DFT results

* monoclinic Hf$_3$TiS$_8$ (P2/m, #10), neutral sulfur monovacancy (VS) (site 1 of 4), 24 atoms/cell: LDA (remark: doubtful: the moment doesn't fit the electron count, so bands are partly filled on this k-mesh) calculated widest gap near the Fermi level 0.506 eV, calculated gap between filled and empty levels 0.000 eV
* Lu2NbVO8 (I-4), Ti substituting for Lu (site 2 of 2), 1 in 4: HSE06 calculated widest gap near the Fermi level 2.898 eV, calculated gap between filled and empty levels 0.000 eV, net spin moment of the cell 1 μB, largest spin moment on one atom 0.381 μB
* trigonal SnSSe (P3m1, #156): PBE0@PBE calculated widest gap near the Fermi level 1.722 eV, calculated gap between filled and empty levels 1.722 eV [expt.: SnSSe (alloy, P-3m1): band gap = 1.59 eV (nanostructure, diffuse reflectance)]
* hexagonal indium monosulfide (InS) (P6$_3$/mmc, #194): PBE+D3(BJ) calculated widest gap near the Fermi level 0.841 eV, calculated gap between filled and empty levels 0.841 eV [expt.: InS (β, orthorhombic, Pnnm): band gap = 2.07 eV (indirect)]
* diamond (carbon): HSE06@PBE calculated widest gap near the Fermi level 5.241 eV, calculated gap between filled and empty levels 5.241 eV [expt.: band gap = 5.5 eV (diamond, 300 K)]
* tetragonal rutile tin dioxide, substitutional nitrogen on the oxygen site (NO), sublattice concentration 1/16: PBE0@PBE calculated widest gap near the Fermi level 3.108 eV, calculated gap between filled and empty levels 3.108 eV, net spin moment of the cell 1 μB, largest spin moment on one atom 0.311 μB [expt.: undoped SnO2 (P42/mnm): band gap = 3.6 eV (300 K, optical)]
* cinnabar (mercury sulfide): PBEsol+D3 (remark: doubtful: the result may owe much to the strain of another method's geometry) calculated widest gap near the Fermi level 1.525 eV, calculated gap between filled and empty levels 1.525 eV [expt.: band gap = 2.0 eV (hexagonal, 300 K)]
* MnP$_2$GeSe$_6$, neutral antisite selenium on the phosphorus sublattice (SeP) in a sheet, 30 atoms/cell: HSE06 calculated widest gap near the Fermi level 1.134 eV, calculated gap between filled and empty levels 0.436 eV, net spin moment of the cell 14 μB, largest spin moment on one atom 4.304 μB
* GeSi4C5 (I-4m2): PBEsol+D3(BJ) calculated widest gap near the Fermi level 1.283 eV, calculated gap between filled and empty levels 1.283 eV
* rhombohedral GaAlPAs (R3m, #160), substitutional tin on the aluminum site (SnAl), sublattice concentration 1/7: rSCAN calculated widest gap near the Fermi level 1.554 eV, calculated gap between filled and empty levels 0.000 eV
* MoW2S6, neutral Mo vacancy in a sheet, 36-atom cell: HSE06 (remark: doubtful) calculated widest gap near the Fermi level 0.815 eV
* monoclinic Mg$_2$SnSiAs$_4$ (C2, #5), with -3% equibiaxial strain applied parallel to (110): PBE calculated widest gap near the Fermi level 1.137 eV, calculated gap between filled and empty levels 1.137 eV
* BiSbSeTe$_2$, neutral antisite antimony on the bismuth sublattice (SbBi) in a sheet, 35 atoms/cell: HSE06 calculated widest gap near the Fermi level 1.124 eV, calculated gap between filled and empty levels 1.124 eV
* trigonal Ga$_5$AlP$_6$ (P3m1, #156): HSEsol calculated widest gap near the Fermi level 2.080 eV, calculated gap between filled and empty levels 2.080 eV
* Na2Zn2S3 (P21/c), Li substituting for Na, 1 in 8: PBE0@PBE calculated widest gap near the Fermi level 4.024 eV, calculated gap between filled and empty levels 4.024 eV [expt.: undoped Na2Zn2S3 (C2/c): band gap = 3.6 eV (powder, diffuse reflectance)]
* monoclinic Sc$_2$AlN$_3$ (P2/m, #10), neutral antisite aluminum on the scandium sublattice (AlSc) (site 2 of 3), 24 atoms/cell: HSE06 calculated widest gap near the Fermi level 1.816 eV, calculated gap between filled and empty levels 1.816 eV
* Cd2ZnS3 (P3m1), P substituting for S (site 6 of 6), 5.56% P: PBE (remark: doubtful: the moment doesn't fit the electron count, so bands are partly filled on this k-mesh) calculated widest gap near the Fermi level 0.915 eV, calculated gap between filled and empty levels 0.000 eV
* trigonal Ga$_5$AlN$_6$ (P31m, #157), substitutional carbon on the nitrogen site (CN) (site 3 of 3), dopant: C, 16.7%: BLYP calculated widest gap near the Fermi level 2.126 eV, calculated gap between filled and empty levels 0.000 eV
* trigonal InGa$_2$Al$_3$N$_6$ (P3m1, #156), neutral antisite indium on the aluminum sublattice (InAl) (site 2 of 3), 36 atoms/cell: PBE calculated widest gap near the Fermi level 1.021 eV, calculated gap between filled and empty levels 1.021 eV
* trigonal Ga$_6$P$_5$As (P3m1, #156): PBE calculated widest gap near the Fermi level 1.376 eV, calculated gap between filled and empty levels 1.376 eV
* tetragonal HZO (HfZrO$_4$) (I-4m2, #119): PBEsol0 calculated widest gap near the Fermi level 6.427 eV, calculated gap between filled and empty levels 6.427 eV
* LaYAl2O6 (R32), Cd substituting for Al, 1 in 8: LDA (remark: doubtful: the cell's symmetry or starting geometry may have kept it from a lower structure) calculated widest gap near the Fermi level 4.356 eV, calculated gap between filled and empty levels 0.000 eV
* monoclinic TiSi$_2$O$_6$ (C2, #5): RPBE calculated widest gap near the Fermi level 4.172 eV, calculated gap between filled and empty levels 4.172 eV
* cubic CdZnIn$_4$O$_8$ (F-43m, #216): HSE06@PBE calculated widest gap near the Fermi level 2.626 eV, calculated gap between filled and empty levels 2.626 eV
* trigonal MgZnO$_2$ (P3m1, #156), neutral zinc monovacancy (VZn) (site 1 of 3), 48 atoms/cell: optB88-vdW (remark: doubtful: the moment doesn't fit the electron count, so bands are partly filled on this k-mesh) calculated widest gap near the Fermi level 2.457 eV, calculated gap between filled and empty levels 0.000 eV [expt.: Mg0.5Zn0.5O (alloy): band gap = 4.5 eV (film, metastable solid solution)]
* ordered In0.5Al0.5GaO3 (R3, rhombohedral), Pb_In, 1 of 4 replaced: vdW-DF-cx calculated widest gap near the Fermi level 1.289 eV, calculated gap between filled and empty levels 0.000 eV
* trigonal SnSi$_4$C$_5$ (P3m1, #156), neutral antisite silicon on the carbon sublattice (SiC) (site 2 of 5), 40 atoms/cell: HSE06@PBE calculated widest gap near the Fermi level 1.124 eV, calculated gap between filled and empty levels 1.124 eV
* trigonal ScCu$_2$GaO$_4$ (P-3m1, #164), neutral antisite scandium on the copper sublattice (ScCu), 32 atoms/cell: HSE06 calculated widest gap near the Fermi level 1.748 eV, calculated gap between filled and empty levels 0.750 eV
* orthorhombic Sn$_2$GeSiO$_8$ (Cmmm, #65), neutral oxygen monovacancy (VO) (next to 1 Si and 2 Sn), 24 atoms/cell: PBE0@PBE calculated widest gap near the Fermi level 2.995 eV, calculated gap between filled and empty levels 2.995 eV
* Al5B2P7 (Cm), In substituting for Al (site 1 of 3), 1 in 10: HSE06@PBE calculated widest gap near the Fermi level 1.540 eV, calculated gap between filled and empty levels 1.540 eV
* trigonal B$_3$As$_2$Sb (P3m1, #156), neutral antisite antimony on the arsenic sublattice (SbAs) (site 1 of 2), 24 atoms/cell: HSE06 calculated widest gap near the Fermi level 1.312 eV, calculated gap between filled and empty levels 1.312 eV
* orthorhombic aluminum niobate (AlNbO$_4$) (Pbcn, #60): HSE06 calculated widest gap near the Fermi level 4.247 eV, calculated gap between filled and empty levels 4.247 eV